## HfPb2GeO8 [Pmmm]
r2SCAN results
remark: without LO-TO splitting
highest zone-center phonon frequency: 785 cm⁻¹

## tribarium tungstate (Ba3WO6) [C2/m]
PET-OMat-S (machine-learned potential) results
bulk modulus: 90 GPa

## rock salt hafnium(III) nitride, +5.4% shear strain between [001] and [110]
vdW-DF3-opt2 results
remark: without LO-TO splitting
highest zone-center phonon frequency: 496 cm⁻¹

## rock salt zinc monoxide [Fm-3m], -1% uniaxial strain along [001]
r2SCAN results
energy relative to the unstrained cell: 0.445 meV/atom
uniaxial stress, positive in tension: -1.481 GPa

## KF [Fm-3m], +0.8% biaxial strain in the (111) plane
PBEsol+D3(BJ) results
volume: 18 Å³ per atom
lab value: unstrained KF (Fm-3m): volume = 19.11 Å³/atom (diffraction)

## Li2CdSiSeS2Te [P1]
r2SCAN results
static dielectric constant: 8

## Zr4C3O [Pm-3m]
HISS+SOC results
volume: 13 Å³ per atom

## MgInZr8Cu2 [I4/mmm]
PBEsol results
remark: without LO-TO splitting
highest zone-center phonon frequency: 253 cm⁻¹